With DFT (PBEsol), we obtain for YNiMnZn (R3m) a lowest zone-center optical phonon frequency (negative if imaginary) of 92.54 cm⁻¹. Calculations on Ti2N2O (Cmc2_1) with MACE-MPA-0 (machine-learned potential) yield a θ_D^el of 398.3 K. With DFT (PBEsol), we obtain for Si7C (P-4m2) (-2.4% biaxial strain in the (110) plane, other dimensions held) a N(E) within ~0.2 eV of E_F of 0.070 states/eV per atom, a strain-induced change in total energy of 16.50 meV atom⁻¹ and a direction-averaged in-plane stress σ_ip (positive for tension) of -6.647 GPa. Calculations on W3Fe (Fm-3m) with HSE06 hybrid DFT (remark: not the ground state) yield a lowest zone-center optical phonon frequency (negative if imaginary) of 145.0 cm⁻¹. Calculations on TaPd2 (Cmcm) (+1.6% biaxial strain in the (001) plane, other dimensions held) with DFT (PBEsol) (remark: without LO-TO splitting) yield an ω_max(Γ) of 203 cm⁻¹. With PET-MAD-S 1.6 (machine-learned potential), we obtain for SrCaNCl (P-6m2) (remark: without LO-TO splitting) an ω_max(Γ) of 484 cm⁻¹. Calculations on ordered MgSe0.5Te0.5 (R-3m) (+0.5% uniaxial strain along [1-100]) with SOGGA11 (remark: without LO-TO splitting) yield an ω_max(Γ) of 314 cm⁻¹. Calculations on Ag2CdSiSSe3 (Cm) (+1% biaxial strain in the (001) plane) with HSE12 yield a lowest zone-center optical phonon frequency (negative if imaginary) of 37.46 cm⁻¹. With HSE06 hybrid DFT, we obtain for LiPdP (F-43m) a cell volume per atom of 14.6 A^3/atom. With HISS, we obtain for GaN a cell volume per atom of 11.1 A^3/atom. When it is measured, the volume is 11.52 Å³/atom (diffraction). Calculations on ordered Hf0.5Zr0.5GeO4 (Cm) (at 15 GPa) with r2SCAN meta-GGA yield a lattice parameter along the a axis of 10.44 angstrom, a b lattice parameter of 3.752 angstrom, a cell length c of 7.493 angstrom, a calculated density of 6.584 g/cc, an average nearest-neighbor distance ⟨d_NN⟩ of 1.868 angstrom and a minimum first-shell distance around O of 1.817 angstrom. Calculations on zinc-blende ZnO (+2.4% uniaxial strain along [001], other dimensions held) with DFT-LDA (remark: without LO-TO splitting) yield an ω_max(Γ) of 397 cm⁻¹. Measurements on ZnO (P63mc) find a highest zone-centre phonon of 552 cm⁻¹ (the silent B1 mode, at 10 K, by inelastic neutron scattering, on a single crystal). Calculations on MgZnO2 (R3m) with DFT (PBEsol) yield a cell volume per atom of 11.8 A^3/atom. Calculations on K2MnCl4Br2 (I4/mmm) (-1.2% biaxial strain in the (001) plane) with HSE06 hybrid DFT yield a lattice parameter along the a axis of 7.017 angstrom, a cell length c of 10.23 angstrom, a calculated density of 2.867 g/cc, an average nearest-neighbor distance ⟨d_NN⟩ of 2.588 angstrom, a minimum first-shell distance around K of 3.510 angstrom and a d_max from K to its first coordination shell of 3.569 angstrom. With HSE06 hybrid DFT, we obtain for HfGe (Pnma) a ΔH_f of -0.72 eV per atom. With r2SCAN meta-GGA, we obtain for TlHF2 (R-3m) (-1% uniaxial strain along [0001]) (remark: doubtful: two programs disagree under PBEsol) a static k value of 20.2.